Simulation summary

Ba2SrSn3O9 (Cmmm)
functional: PBE
remark: doubtful
directional harmonic mean hole mass ⟨1/mh*⟩⁻¹: 1.020 m0

GeSi5C6 (P3m1)
functional: GFN1-xTB (tight binding)
electron band mass: 0.64 m0

BaCaZr2O6 (P4/mmm)
functional: PBEsol
remark: doubtful: it includes the strain energy of another functional's geometry
heat of formation: -3.3 eV atom⁻¹

MgZnO2 (P-3m1), -2.4% [11-20] uniaxial strain
functional: PBEsol
V/N: 9 Å^3/atom

orthorhombic ZnGeN2 (Pna21), +1% biaxial strain in the (001) plane, other dimensions held
functional: PBE0@PBE
calculated electronic band gap: 3.5 eV
observed: unstrained ZnGeN2 (Pna21): band gap 3.4 eV (photoluminescence)

SnPtS4 (P2/m)
functional: optB88-vdW
electron band mass: 0.48 m0

Ni2HfTiO6 (R3), ε_biax = +0.8% in the (0001) plane
functional: PET-OMat-S (machine-learned potential)
V/N: 11 Å^3/atom

Ta5Nb5Ge6 (Cm), +2.4% shear strain between [010] and [100]
functional: PBEsol
mean nearest-neighbor separation: 2.616 angstrom
smallest first-neighbour distance of germanium: 2.542 angstrom
d_max from Ge to its first coordination shell: 2.994 angstrom

SiGe (P3m1)
functional: PBEsol
calculated electronic band gap: 0.3 eV
observed: Si0.5Ge0.5 (alloy, amorphous): optical gap 1.45 eV (film, hydrogenated a-Si,Ge:H, about 50 at.% Ge, glow discharge, Tauc plot)

AlBN2 (P3m1), at 8 gigapascals
functional: PBEsol
static dielectric constant: 10

BaCl2 (barium chloride) (Fm-3m), at the lattice parameters of SrCl2
functional: PBE
νH: 0.385
polycrystalline longitudinal sound velocity: 4.282 km/s
transverse acoustic velocity vT in polycrystalline form: 1.850 km/s
Debye temperature ΘD from the average sound velocity: 202.2 K

full-Heusler LiRhGa2
functional: r2SCAN
V/N: 14 Å^3/atom
observed: volume 13.55 Å³/atom (diffraction)

Cs3InI3Br3 (R3m), at 1 gigapascals
functional: HSE06@PBE
calculated electronic band gap: 3.2 eV

Ge5SiN8 (R-3m)
functional: PBEsol
bulk modulus: 245 GPa

cubic perovskite CsCdF3 (Pm-3m), +3% biaxial strain in the (111) plane
functional: GW (G0W0 from PBE)
calculated electronic band gap: 5.9 eV

Ca3NiReSe7 (I4mm), at 1.5 gigapascals
functional: PBEsol
unit-cell parameter a: 4.090 angstrom
lattice constant c: 31.61 angstrom
density ρ: 5.764 g/cm3
mean nearest-neighbor separation: 2.559 angstrom
smallest first-neighbour distance of rhenium: 2.434 angstrom
d_max from Re to its first coordination shell: 2.446 angstrom

BiTe (bismuth monotelluride) (Fm-3m)
functional: AM05
remark: without LO-TO splitting
maximum zone-center phonon frequency (no LO-TO splitting): 100 cm-1
observed: BiTe (P-3m1): highest zone-centre phonon 128 cm⁻¹ (film, Raman at room temperature)

Ge2Bi2STe4 (Cm)
functional: SCAN
remark: doubtful: it includes the strain energy of another functional's geometry
heat of formation: 0.0 eV atom⁻¹

Al2SnO5 (P-1)
functional: PBE
electron band mass: 0.34 m0

HfCoGe (Pnma)
functional: PBE
maximum site-projected spin moment: 0.000 Bohr magnetons

Ga3N2P (P3m1)
functional: PBEsol
V/N: 14 Å^3/atom

CaSO4 (calcium sulphate) (F-43m), +2% [111] uniaxial strain
functional: r2SCAN
strain-induced change in total energy: 0.805 meV atom⁻¹
axial stress under uniaxial loading (tensile positive): 0.527 GPa

Ti2W5 (Fmmm)
functional: PBEsol
V/N: 16 Å^3/atom

BaCa2Ti3O9 (Cmmm), ε_biax = +0.5% in the (100) plane
functional: PBEsol
strain-induced change in total energy: 0.540 meV atom⁻¹
⟨σ∥⟩ (tension positive): 1.784 GPa